{"formula": "HfZrN2I2", "sg": "R3m, rhombohedral", "xc": "optB88-vdW", "remark": "doubtful: it includes the strain energy of another functional's geometry", "formation energy [eV atom⁻¹]": -1.72}
{"formula": "Na3BSe2S", "sg": "Cc, monoclinic", "xc": "HSE06@PBE", "theoretical electronic band gap [eV]": 3.24}
{"formula": "Cs2ClBr", "sg": "R-3m, rhombohedral", "case": "(10-10) surface plane, 5.9 Å thick", "xc": "PBEsol", "VBM depth below vacuum [eV]": 5.39}
{"formula": "orthorhombic barium diiodide", "sg": "Pnma, orthorhombic", "case": "selenium-on-iodine substitution (SeI) (3-fold site), 12.5% Se substitution", "xc": "HSE06@PBE", "theoretical largest eigenvalue gap in the neighborhood of the Fermi level [eV]": 2.098, "theoretical electronic gap between occupied and empty levels [eV]": 1.683, "total spin magnetic moment of the cell [μB]": 1, "maximum local spin moment [μB]": 0.305}
{"formula": "GeSiO4", "sg": "P-421m", "xc": "HSE06@PBE", "theoretical largest eigenvalue gap in the neighborhood of the Fermi level [eV]": 5.103, "theoretical electronic gap between occupied and empty levels [eV]": 5.103}
{"formula": "orthorhombic magnesium silicon nitride", "sg": "Pna21, orthorhombic", "case": "(010) surface plane, 6.5 Å thick", "xc": "LDA", "E_vac − E_CBM [eV]": 2.84}
{"formula": "CuSnO2", "sg": "P4mm, tetragonal", "case": "2D sheet, layer count 1", "xc": "LDA", "remark": "doubtful", "density of electronic states g(E) within roughly 0.2 eV on either side of the Fermi level [states/eV per atom]": 0.244}
{"formula": "SrSiN2", "sg": "Cmce, orthorhombic", "xc": "PET-MAD-S 1.6 (machine-learned potential)", "highest Γ-point phonon frequency of the simulation cell [1/cm]": 1078}
{"formula": "ZrTiN2", "sg": "R-3m, rhombohedral", "case": "tungsten-on-zirconium substitution (WZr), 25% W substitution", "xc": "rSCAN", "density of electronic states g(E) within roughly 0.4 eV on either side of the Fermi level [states/eV per atom]": 0.412}
{"formula": "Zr2NiZnGe2", "sg": "Immm, orthorhombic", "xc": "PBEsol", "cell length a [Å]": 3.713, "lattice parameter b [Å]": 3.830, "cell length c [Å]": 13.53, "volumetric mass density [g/cm^3]": 7.796, "average nearest-neighbor distance [Å]": 2.600, "shortest interatomic distance [Å]": 2.524}
{"formula": "NaZnSb (sodium zinc antimonide)", "case": "slab cut parallel to the (100) plane, ca. 9 Å thick", "xc": "PBE", "cell length a [Å]": 4.463, "lattice parameter b [Å]": 7.488, "average nearest-neighbor distance [Å]": 2.852, "thickness between the outermost atoms [Å]": 6.905}
{"formula": "chalcopyrite CuBS2", "case": "(110) surface plane, 7.1 Å thick", "xc": "PBE", "theoretical electronic band gap [eV]": 1.45, "measured": "bulk CuBS2 (I-42d): band gap = 3.61 eV (powder, UV-Vis diffuse reflectance)"}